Experimentally, unstrained Ti2N (P42/mnm) has a volume of 12.37 Å³/atom (diffraction). Within MACE-MPA-0 (machine-learned potential), anti-rutile Ti2N (under biaxial strain of -1% in the (110) plane) is found to have a volume per atom of 12.1 Å^3/atom.

MgAg2SiSSe3 (Cm) was studied in MACE-MPA-0 (machine-learned potential), where its volume per atom equals 25.1 Å^3/atom.

Sc2TaPt3 (Immm) was studied in SevenNet-l3i5 (machine-learned potential), where its volume per atom equals 18.6 Å^3/atom.

Within DFT (r2SCAN), In4BiSb3 (P-43m) is found to have a volume per atom of 36.1 Å^3/atom.